First-principles data

crystal  symmetry  case  experiment  functional  remark  result
cubic barium fluoride  -  -  C44 25.3 GPa (293 K)  vdW-DF-cx  -  elastic constant C33 91.6 GPa; elastic constant C44 24.6 GPa; elastic constant C66 24.6 GPa
chalcopyrite zinc tin phosphide  #122  -  -  OFR2  -  volume 22.3 Å³ per atom
vanadium aluminum carbide MAX phase  -  -  shear modulus 116 GPa (polycrystal, ultrasonic speeds of sound), Young's modulus 283 GPa (211 MAX phase), Poisson's ratio 0.2 (211 MAX phase)  optB86b-vdW  -  isotropic shear modulus 135 GPa; isotropic Young's modulus 324 GPa; isotropic Poisson's ratio 0.197; elastic constant C11 344 GPa; elastic constant C12 76.4 GPa; elastic constant C13 108 GPa
LiZnN  F-43m  -  formation enthalpy -137 kJ/mol (powder, high-temperature oxide melt drop solution calorimetry)  PBE0  -  energy of formation -0.31 eV per atom
cadmium silicon phosphide  #122  using the r²SCAN-relaxed structure  band gap 2.2 eV (chalcopyrite, 298 K)  HSE06  -  calculated band gap 2.01 eV
chalcopyrite silver aluminum disulfide  #122  -  volume 20.80 Å³/atom (diffraction)  B3LYP  -  volume 22.3 Å³ per atom
Li2In2GeS6  #9  -  volume 22.29 Å³/atom (296 K, diffraction)  PBE0  -  volume 23.1 Å³ per atom
dilithium molybdate  #148  -  -  HSE06+D3  of the electrons alone, at long wavelengths  refractive index 1.65; birefringence 0.00584